Calculated properties

magnesium orthotitanate (Imma) | r2SCAN meta-GGA | computed energy gap 3.9 eV
Li$_2$MgGeS$_4$ (I$\bar{4}$) | HSE06 hybrid DFT | computed energy gap 4.1 eV
lithium hexafluorosilicate (P$\bar{3}$1m), no spin | r2SCAN meta-GGA | computed energy gap 9.8 eV
Ag$_4$SeS (P2$_1$/m) | HSE06 hybrid DFT | computed energy gap 1.8 eV
Sc-Ag-Au compound ScAgAu$_3$ (Cm) | GGA-PBEsol | computed energy gap 0.0 eV
r-BN (R3m) | DD-r2SCANH | computed energy gap 6.8 eV [measured: optical gap = 5.95 eV (3-layer polytype, 8 K, micro-photoluminescence)]
Tl$_2$HgS$_2$ (thallium mercury sulfide) (P2$_1$/c) | HSE06 hybrid DFT | computed energy gap 1.5 eV
Bi$_2$ScGaO$_6$ (bismuth scandium gallium oxide) (R3) | HSE06 hybrid DFT | computed energy gap 4.4 eV
irarsite (IrAsS) (P213) | HSE06 hybrid DFT | computed energy gap 2.4 eV
Sb2O3 (R3m) | r2SCAN meta-GGA | computed energy gap 2.9 eV [measured: Sb2O3 (senarmontite, Fd-3m): band gap = 4.2 eV]
PbReO$_4$I (R3) | HSE06 hybrid DFT | computed energy gap 3.4 eV
Ti-Ga compound Ti$_5$Ga$_4$ (P6$_3$/mcm) | r2SCAN meta-GGA | computed energy gap 0.0 eV
Bi$_2$MgTeO$_6$ (R$\bar{3}$) | HSE06 hybrid DFT | computed energy gap 2.1 eV
La$_4$BiO$_4$(SO$_4$)(OH)S$_2$ (Pc) | HSE06 hybrid DFT | computed energy gap 2.0 eV
TlP$_2$ON$_3$ (Ima2) | HSE06 hybrid DFT | computed energy gap 4.0 eV
CaGeF$_6$ (R$\bar{3}$) | HSE06 hybrid DFT | computed energy gap 9.0 eV